Within HSE06+BSE, LiCdBiF6 in P3 is found to have an electron–hole binding energy of the lowest direct excitonic state of 0.978 eV, an energy of the first bright exciton of 5.524 eV and a n_BSE(589 nm) of 1.853. Within DFT-PBEsol, Rb₄GaBr₅ in I4, #79 is found to have a bulk modulus K of 14 GPa. BaSiN₂ in I4̄2d, #122 was studied in r2SCAN+rVV10, where its atomic volume equals 14 Å3/atom. Experimentally, BaSiN2 (Cmce) has a volume of 15.09 Å³/atom (150 K, diffraction). Within hybrid DFT (HSE06), Pt3GeSi2 in C222 (remark: doubtful) is found to have a lowest q = 0 optical phonon frequency ν_opt (minus sign if imaginary) of 58.08 cm⁻¹. SrYAu₂Ga₂ in P3̄m1, #164 was studied in MACE-MPA-0 (machine-learned potential) (remark: without LO-TO splitting), where its ω_max(Γ) equals 168 cm⁻¹. Mo₂GaC in P6̄m2, #187 was studied in hybrid DFT (HSE06) (remark: doubtful: it includes the strain energy of another functional's geometry), where its total energy with respect to the R3m structure equals 77.54 meV atom⁻¹. Within SG4, CuAgB2S2Se2 in C2 is found to have a calculated energy gap of 1.5 eV. Within DFT-PBEsol, Ru₂CuAl₃ in Cmmm, #65 is found to have a DOS within ~0.2 eV of EF of 0.317 states/eV per atom, a GH of 103.6 GPa, a Hill-averaged Young's modulus of 262.6 GPa, a direction-averaged ωp of 4.447 eV, a direction-averaged ρλ of 15.62 10⁻¹⁶ Ω m² and a Poisson's ratio νH in the Hill approximation of 0.268. Within DFT (r2SCAN), Ge₃Si₃C₂ in Pmm2, #25 (pressurized to 3 GPa) is found to have a d_max from Si to its first coordination shell of 2.302 Å and a dilatation ΔV/V of -2.321 %. Ni3Sn in P63/mmc (+2.4% uniaxial strain along [1-100]) was studied in DFT (LDA), where its DOS within ~0.2 eV of EF equals 0.626 states/eV per atom. Mg₂ZrN₂ in P3̄m1, #164 ([0001] axis strained by -3%, remaining dimensions unchanged) was studied in DFT (LDA), where its DOS within ~0.2 eV of EF equals 0.243 states/eV per atom. Within r2SCAN+D3(BJ), tungstenite (WS₂) in P6₃/mmc, #194 is found to have an atomic volume of 18 Å3/atom. Measurements on it find a volume of 17.68 Å³/atom (diffraction). HfAl₂ in Cmmm, #65 was studied in DFT (r2SCAN), where its volumetric mass density equals 7.369 g/cm^3, its average nearest-neighbour interatomic distance equals 2.806 Å, its cell length a equals 4.025 Å, its unit-cell edge length b equals 12.59 Å, its cell length c equals 4.135 Å and its ⟨d⟩ from the Hf site to its 12 NNs equals 2.927 Å. Measurements on HfAl2 (P63/mmc) find a density of 7.532 g/cm³ (X-ray). Zr2AuCu in P4/mmm was studied in HISS (remark: doubtful), where its DOS within ~0.2 eV of EF equals 0.888 states/eV per atom. Within r2SCAN+D3(BJ)-ATM, SrTiSi₂O₇ in Cmcm, #63 (uniaxial strain ε = +1.5% along [001]) is found to have an εs of 10. Within HSE03, SrTiIrGa in F4̄3m, #216 is found to have a calculated Eg (direct) of 1.394 eV.